DFT results

Formula & Symmetry & System & Theory & Remark & Result & experiment \\
\hline
RuCoIr2Si8 & P2/m & - & r2SCAN & - & DOS within ~0.4 eV of EF 0.388 states/eV per atom & - \\
Sr2NiTeO6 & P4/mcc & - & PBE & not the ground state & DOS within ~0.4 eV of EF 0.265 states/eV per atom; degree of spin polarisation around EF -50.70 %; largest local spin magnetic moment μ_spin 1.232 Bohr magnetons; ΔE relative to the I4/m configuration 86.72 meV per atom & - \\
CuFe2O4 & #227 & - & WC & - & DOS within ~0.4 eV of EF 0.768 states/eV per atom; degree of spin polarisation around EF -89.59 %; largest local spin magnetic moment μ_spin 1.351 Bohr magnetons & - \\
ordered NbWSe3.5Te0.5 & #8 & - & LDA & doubtful & DOS within ~0.4 eV of EF 0.471 states/eV per atom & - \\
D88 Si3Zr5 & - & - & LDA & - & DOS within ~0.4 eV of EF 0.508 states/eV per atom & - \\
AlFe2Mo & #139 & -4.5% biaxial strain in the (001) plane & r2SCAN & doubtful & DOS within ~0.4 eV of EF 0.575 states/eV per atom & - \\
C5Nb3W3 & #8 & +1.6% biaxial strain in the (001) plane & PBEsol & - & DOS within ~0.4 eV of EF 0.404 states/eV per atom & - \\
N6Nb5Zr & #155 & +4.5% biaxial strain in the (10-10) plane & PBEsol & doubtful: the average over energy may be far from the value at the Fermi level itself, and can even change the other way & DOS within ~0.4 eV of EF 0.289 states/eV per atom & - \\
MnPt & P4/mmm & - & PBEsol & - & DOS within ~0.4 eV of EF 0.611 states/eV per atom; largest local spin magnetic moment μ_spin 3.351 Bohr magnetons & ordered moment 4.3 μB (powder, for Mn, 295 K, neutron diffraction) \\
C7HfTa4W2 & #160 & - & rev-vdW-DF2 & - & DOS within ~0.4 eV of EF 0.337 states/eV per atom & - \\
ordered CuS0.5Se0.5 & #187 & at 9 GPa & PBE & - & DOS within ~0.4 eV of EF 0.311 states/eV per atom & - \\
delta-MoN & #186 & +2% uniaxial strain along [0001] & PBE & - & DOS within ~0.4 eV of EF 0.433 states/eV per atom; uniaxial tensile stress (negative in compression) 11.78 GPa & - \\